Calculated properties

| compound | symmetry | case | method | remark | result | experimental value |
|---|---|---|---|---|---|---|
| TiFeSi | P-62m | - | r2SCAN+rVV10 | - | magnetic moment 0.00 μB/atom | - |
| Lu₂Ni₂I | P6₃/mmc, hexagonal | - | r2SCAN | - | volume 22.2 Å³/atom | - |
| CuRe₂O₈ | P-1, triclinic | - | r2SCAN+U+rVV10 | the magnetic order is undecided | magnetic moment 0.09 μB/atom | CuRe2O8 (C2/m): saturation moment per atom 0.09091 μB (powder, 2 K, VSM M-H curve to 9 T) |
| B₂₅C₆N₂₅ | Cm, monoclinic | - | HSE06 | - | formation energy -1.15 eV/atom | - |
| Cs₅H₄ | P-3m1, trigonal | - | r2SCAN | - | formation energy -0.19 eV/atom | - |
| Na6Nb5MoOF35 | P1 | - | G0W0 from r2SCAN | - | calculated band gap by G0W0 7.85 eV | - |
| LiSi₂N₃ | Cmc2₁, orthorhombic | - | HSE06 | - | calculated band gap 6.51 eV | optical gap 6.4 eV (the energy of exciton creation, at an unstated temperature, by diffuse reflectance) |
| K₈Ba₈BiNb₇S₃₂ | Pm, monoclinic | - | HSEsol | - | density 3.45 g/cm³; energy above competing phases 30 meV/atom | - |
| Ga₇Se₁₀ | C2, monoclinic | - | r2SCAN+rVV10 | - | shear modulus 15 GPa; Young's modulus 37 GPa | - |
| Cu17S8 | P-1 | element: Cu, temperature: 600, vacancies: 0 | PET-MAD, by classical dynamics | - | log10 of Cu's tracer diffusion coefficient (or its upper limit) at 600 K in the perfect crystal, in dynamics under a universal potential -4.92 cm²/s; activation energy of Cu's diffusion in the perfect crystal, in dynamics under a universal potential 0.16 eV | - |
| 2H-YCuO₂ | - | - | optB86b-vdW | - | formation energy -2.53 eV/atom | - |
| (100)-oriented CuPd(HCO₃)(NO₃)₃ surface | P2₁, monoclinic | - | r2SCAN+U+rVV10 | - | ionization potential 6.80 eV | - |
| Pb₃O₂(OH)₂ | I-4, tetragonal | - | r2SCAN | - | density-of-states mass of the electrons 1.25 mₑ; density-of-states mass of the holes 16.12 mₑ; mean hole mass in r2SCAN 6.43 mₑ; electrons' least distance to the next band, among the states near their edge 0.00 eV; electron mass in the lightest direction 0.66 mₑ; electron mass in the heaviest direction 0.68 mₑ | - |
| MnFeAl₃Si | Amm2, orthorhombic | - | r2SCAN | - | calculated band gap 0.80 eV | - |
| Mg8Cd8Zn15SiTe32 | P-4 | - | HSEsol | - | formation energy -0.62 eV/atom | - |
| Y₅IrSn₃ | P6₃/mcm, hexagonal | - | r2SCAN | - | shear modulus 38 GPa; Young's modulus 96 GPa | - |
| Sr₂LaAlO₅ | Ima2, orthorhombic | - | r2SCAN+U, at the excited state's structure | - | depth of Ce³⁺'s 5d level below the conduction band 0.71 eV | - |
| HfVTe | P4/nmm, tetragonal | - | r2SCAN+rVV10 | - | formation energy -0.45 eV/atom | - |
| SrPdSi | P2₁3, cubic | - | r2SCAN | - | density 5.31 g/cm³; energy above competing phases -59 meV/atom; cohesive energy 4.33 eV/atom; states at Fermi level 0.20 per eV per atom | - |
| ZnGa₂GeN₄ | P-42m, tetragonal | - | r2SCAN | - | density 6.12 g/cm³; energy above competing phases 30 meV/atom; cohesive energy 4.24 eV/atom | - |
| Pt2B | P-3m1 | - | r2SCAN | - | formation energy -0.18 eV/atom | - |
| Y₂NbVO₈ | I-4, tetragonal | - | r2SCAN | - | volume 12.1 Å³/atom | - |
| SrMnSiO₅ | P-1, triclinic | neutral oxygen vacancy (VO), O-rich | r2SCAN | - | formation energy 2.53 eV | - |
| Ca₃Ir₂ | R-3, rhombohedral | compare: mixture | PBEsol | - | volume in PBEsol 23.68 Å³ per atom; formation energy in PBEsol -0.136 eV per atom; largest moment on an atom in PBEsol 0.00 μB | - |
| TlMg₇ScSi₇F₄₈ | P1, triclinic | - | r2SCAN | - | formation energy -3.52 eV/atom | - |
| CuNi₄Co₄Ga₃O₁₆ | P-4m2, tetragonal | - | r2SCAN | - | density 6.20 g/cm³; energy above competing phases 11 meV/atom; cohesive energy 4.86 eV/atom; states at Fermi level 0.15 per eV per atom | - |
| Ga₃₂As₈P₂₃N | P-42m, tetragonal | gap: HSE06, wavelength: 589, thickness: 500 | an independent-particle absorption spectrum (r2SCAN, shifted to HSE06's gap) | - | calculated height of the onset of absorption above the band gap 0.27 eV; refractive index at 589 nm 3.33; birefringence at 589 nm 0.002 | - |
| MoCr₂ | Fd-3m, cubic | - | r2SCAN | - | density 8.57 g/cm³; energy above competing phases 305 meV/atom; cohesive energy 3.90 eV/atom; states at Fermi level 1.38 per eV per atom | - |
| TiSnO₃ | P6₃22, hexagonal | - | r2SCAN+rVV10 | - | formation energy -2.59 eV/atom | - |
| NaCa₅GeAsO₂ | Pmma, orthorhombic | - | r2SCAN | - | volume 20.1 Å³/atom | - |
| hcp Cd | P63/mmc | (10-13) surface | r2SCAN+rVV10 | - | work function 4.10 eV | Cd (P63/mmc): work function 4.11 eV (photoelectric) |
| MnSn₂S₂Cl₂ | C2/m, monoclinic | - | HSE06 | - | calculated band gap 2.45 eV | - |